formula & space group & case & measured & method & remark & cell volume per atom [Å^3/atom] \\
\hline
Fe2CoNi & P4/mmm, No. 123 & ε_biax = -4.5% in the (110) plane & - & MACE-MPA-0 (machine-learned potential) & - & 11 \\
Fe7Co2Al3 & C2/m & - & - & EAM (force field) & - & 12 \\
HfV2WO10 & P4, No. 75 & P = 10 GPa & - & PET-MAD-S 1.6 (machine-learned potential) & - & 12 \\
CoNiCu & P3m1, No. 156 & P = 12 GPa & - & rMS-RPBEl & - & 10 \\
Sr2CrTaO6 & P4/mbm, No. 127 & in the ferromagnetic phase & - & r2SCAN & - & 12 \\
InSbS & C2/m, No. 12 & - & - & rev-vdW-DF2 & - & 29 \\
Ag7Co2Sn2Sb & P-3m1, No. 164 & P = 12 GPa & - & SevenNet-l3i5 (machine-learned potential) & - & 16 \\
Sc4AsTe2Se & I4/mmm & - & - & MACE-MPA-0 (machine-learned potential) & - & 23 \\
Fe4CoNi15 & P4/mmm & at 12 GPa & - & PBEsol & - & 10 \\
Ga4Al2P3As3 & Pm & +2.4% uniaxial strain along [100] & - & PBEsol & - & 22 \\
MoFeIr2 & P4/mmm, No. 123 & - & - & MACE-MPA-0 (machine-learned potential) & - & 14 \\
Rb2LiSbF6 & Fm-3m, No. 225 & - & - & HSE06 & - & 16 \\
Sn5STe4 & R-3m, No. 166 & - & - & r2SCAN & - & 31 \\
HfWNbC3 & P3m1, No. 156 & - & - & r2SCAN & - & 11 \\
Na2NiCuAs2 & P-6m2 & - & - & HSE06 & - & 20 \\
tungsten disilicide (WSi2) & Pnma, No. 62 & ε_biax = +0.8% in the (001) plane & unstrained WSi2 (I4/mmm): volume 13.48 Å³/atom (diffraction) & HSE06 & - & 14 \\
MnRu2In3 & P4/mmm & - & - & PBEsol & - & 16 \\
β-MoNi4 & - & ε_biax = -1% in the (110) plane & unstrained MoNi4 (I4/m): volume 11.66 Å³/atom (diffraction) & PBEsol & - & 11 \\
Co4Cu3Pd & P-6m2, No. 187 & - & - & OFR2 & - & 11 \\
HF3 & P21/m, No. 11 & - & - & rev-vdW-DF2 & doubtful & 12 \\
Sc5HfMn4 & P4/mmm & - & - & PBEsol & - & 17 \\
BaCa3Mg4Sb4H4 & I4mm, No. 107 & - & - & PET-OMAD-S (machine-learned potential) & - & 21 \\
In4NPSb2 & R3m, No. 160 & ε_biax = +1.5% in the (0001) plane & - & PBEsol & - & 28 \\
FePO4 & C2 & - & FePO4 (P3121): volume 13.94 Å³/atom (diffraction) & PET-OMat-S (machine-learned potential) & - & 18 \\